Calculated properties

D03 Fe3Ge ((110)-plane biaxial strain: +2%) was studied in PBEsol, where its atomic volume equals 11.4 Å^3/atom. When unstrained Fe3Ge (P63/mmc) is measured, the volume is 12.21 Å³/atom (diffraction).

Within r2SCAN, cubic ScAgCuIn (F-43m) ((001)-plane biaxial strain: +1%) is found to have a near-Fermi-level density of states (DOS, window half-width ≈ 0.2 eV) of 0.361 states/eV per atom, a Fermi-surface average of v_F of 6.225 10⁵ m/s, an E(ε) − E(0) of 1.045 meV atom⁻¹ and a mean in-plane normal stress in the tension-positive convention of 0.871 GPa.